Computed values

HSE12 gives a neutral N interstitial in Ti6VSb2 (P-62m) (27-atom cell) a mean density of states in a window of roughly ±0.4 eV centred on EF of 0.502 states/eV per atom.
r2SCAN+rVV10 gives WSi3C4 (Fmm2) (remark: doubtful: the cells may be in different spin or electronic states, so their differences needn't come from the stated change) a mean density of states in a window of roughly ±0.4 eV centred on EF of 0.499 states/eV per atom.
Experiment gives Ni3Al (Pm-3m) an ordered moment of 0.075 μB (cubic Cu3Au type (L1_2), for Ni, magnetisation). HSE06 hybrid DFT predicts that L12 trinickel aluminide has a mean density of states in a window of roughly ±0.4 eV centred on EF of 0.234 states/eV per atom, an electron spin polarization in an energy window around EF of 2.04 % and a maximum local spin moment of 0.519 μB.
AM05 gives intermetallic Pt4NiCuAl9 (Cm, no. 8) a mean density of states in a window of roughly ±0.4 eV centred on EF of 0.469 states/eV per atom.